First-principles data

Task: estimate the PBE result for ZrCd3 (Pm-3m).
Answer: volume per atom 22 Å3/atom
As measured, ZrCd3 (P4/mmm) has a volume of 20.99 Å³/atom (diffraction).

Q: What does LDA give for TaWHf2O8 (Cmmm, orthorhombic) ((001) in-plane biaxial strain of -3%) (remark: doubtful)?
A: The strain energy per atom is 23.94 meV atom⁻¹.

Task: estimate the RPBE result for AlIn2As3 (P3m1, trigonal).
Answer: volume per atom 29 Å3/atom

Q: What does r²SCAN give for TlI-type AgCl (Cmcm, orthorhombic)?
A: The lattice parameter a is 3.728 Å, the lattice parameter b is 11.11 Å, the c is 3.937 Å, the ρ is 5.841 g/cm³, the avg. NN distance r_NN is 2.732 Å and the min. NN distance for Ag is 2.732 Å.
In the lab, AgCl (cerargyrite, Fm-3m) shows a density of 5.5 g/cm³ (specific gravity, rounded).

Task: estimate the r²SCAN result for MgS (Fm-3m, cubic) (with the lattice vectors of MgSe).
Answer: VRH shear modulus G 33.47 GPa, polycrystalline Young's modulus (Hill) 78.90 GPa, elastic stiffness constant C11 64.41 GPa, elastic stiffness constant C12 29.15 GPa and elastic stiffness constant C44 51.34 GPa

Task: estimate the PBEsol result for NbLi7O6 (R3, rhombohedral) ((0001) in-plane biaxial strain of -1%).
Answer: hole effective mass (harmonic mean over directions) 1.201 m_0, strain energy per atom 1.041 meV atom⁻¹ and average in-plane stress (tensile positive) -1.861 GPa

Task: estimate the rVV10 result for a free-standing 2D crystal of GeSb2Se2Te2.
Answer: electron effective mass m* 0.10 m_0

Q: What does PBEsol give for Nb6BiSb (Pm-3) (+3% shear strain between [001] and [110])?
A: The average DOS within approximately ±0.2 eV of the Fermi level is 0.512 states/eV per atom, the strain energy per atom is 3.777 meV atom⁻¹ and the shear stress component is 2.130 GPa.

Q: What does PET-OMat-S (machine-learned potential) give for AlNi2Co (R3m, rhombohedral)?
A: The volume per atom is 12 Å3/atom.

Q: What does r²SCAN give for KYTi2O6 (Amm2)?
A: The theoretical bandgap is 2.8 eV.

Task: estimate the PBEsol result for NbZr2TaO8 (P-4m2, tetragonal).
Answer: volume per atom 11 Å3/atom

Q: What does PBEsol give for Sc2GaAlO6 (Cm) (-0.75% uniaxial strain along [100])?
A: The largest Al–ligand distance in the first coordination shell is 2.003 Å and the strain averaged over the two transverse directions is 0.215 %.